Simulation summary

beta-As2Te3 (+0.8% uniaxial strain parallel to [0001]) was studied in DFT (LDA), where its energy relative to the unstrained cell equals 0.238 meV/atom and its uniaxial stress, positive in tension equals 0.326 GPa. BaBiO3 (Pm-3m) (at 8 GPa) was studied in DFT-r2SCAN, where its lattice constant a equals 4.291 Å, its density equals 8.285 g/cm³, its mean distance to the nearest neighbour equals 2.323 Å, its shortest distance from O to its first shell of neighbours equals 2.146 Å, its longest distance from O to its first shell of neighbours equals 2.146 Å and its change in volume equals -5.595 %. In the lab, BaBiO3 (orthorhombic) at ambient pressure shows a density of 7.88 g/cm³. Hg3ZnS2Se2 (Cmm2) (-2% uniaxial strain along [100]) was studied in r2SCANh, where its calculated smallest direct gap equals 0.559 eV. Mn2Co21B6 (Fm-3m, cubic) ((001) biaxial strain, ε = -1.5%) was studied in DFT-r2SCAN (remark: doubtful), where its energy relative to the unstrained cell equals 1.568 meV/atom and its mean in-plane stress, positive in tension equals -4.848 GPa. Within DFT-PBEsol, ordered HgS0.75Se0.25 (P-4m2, tetragonal) is found to have an elastic constant C44 of 22.37 GPa, a Poisson's ratio (Hill average) of 0.381, a longitudinal speed of sound in a polycrystal of 3.178 km/s, a transverse speed of sound in a polycrystal of 1.394 km/s and an elastic Debye temperature of 157.4 K. Fe3In (Fm-3m) was studied in WC, where its calculated band gap equals 0.00 eV. FePd8 (I4/mmm) (on the lattice of FeAu8) was studied in OFR2, where its calculated band gap equals 0.00 eV. CO2-III (pressure: 4 GPa) was studied in HSE06+D3, where its volume equals 11.8 Å³/atom. When CO2 (Pa-3) at ambient pressure is measured, the volume is 14.82 Å³/atom (150 K, diffraction).